First-principles data

Compound	Symmetry	System	Method	Remark	Result	observed
Zn2HfSnO6	R3	-	PBEsol	-	mean electron mass 0.29 m_e	-
CsCl-type lithium bromide	-	-	r2SCAN	-	energy of formation -1.5 eV/atom	LiBr (NaCl type, Fm-3m): formation enthalpy = -83.9 kcal/mol (298 K)
MgIrP2	R3m	-	PBE	-	energy of formation -0.2 eV/atom	-
SiC3	Imm2	+1% uniaxial strain along [100]	PBE+D3(BJ)	-	mean electron mass 0.41 m_e	-
VWN2	P-3m1	-	LDA	without LO-TO splitting	top optical phonon 657 cm-1	-
anatase titanium dioxide	-	+2% biaxial strain in the (001) plane	GFN1-xTB (tight binding)	-	energy relative to the unstrained cell 5.272 meV/atom; mean in-plane stress, positive in tension 4.094 GPa	-
CdZn3S2Te2	P-4m2	+1.6% biaxial strain in the (001) plane	PBE	-	strain normal to the (001) plane -1.920 %	-
ordered In0.125Al0.875N	P3m1	+2% biaxial strain in the (10-10) plane, other dimensions held	PBEsol	-	hole mass (harmonic mean over directions) 0.757 m_e; mean in-plane stress, positive in tension 8.405 GPa	-
AuAlI4	R-3m	-	PBE+D3(BJ)	-	volume 31 Å³/atom	-
ScTiN2	P3m1	-	r2SCAN	-	density of states within about 0.4 eV of the Fermi level 0.263 states/eV per atom	-
Ge3S2Se	Immm	-	PET-OMat-S (machine-learned potential)	-	energy of formation -0.2 eV/atom	-
WZ indium arsenide	-	-	PBE	-	lowest optical phonon at the zone centre (negative if imaginary) 37.68 cm⁻¹	-
AuAlMo2O8	P2	-	PBE	-	lowest optical phonon at the zone centre (negative if imaginary) -32.59 cm⁻¹	-
alpha-quartz silica	P3_221	-	LDA	-	volume 12 Å³/atom	volume = 13.03 Å³/atom (diffraction)
ordered Si0.5Ge0.5	R-3m	on the lattice of SiSn	GFN1-xTB (tight binding)	-	shear modulus (Hill average) 27.22 GPa; Young's modulus (Hill average) 70.43 GPa; elastic constant C11 93.02 GPa; elastic constant C12 39.09 GPa; elastic constant C13 37.89 GPa; elastic constant C33 96.53 GPa	-
Na3Ta2NbO9	P-3m1	-	PBE	-	density 5.871 g/cm³; mean distance to the nearest neighbour 2.152 Å; lattice constant a 5.626 Å; lattice constant c 6.890 Å; mean distance from the Na site to its 12 nearest neighbours 2.813 Å	-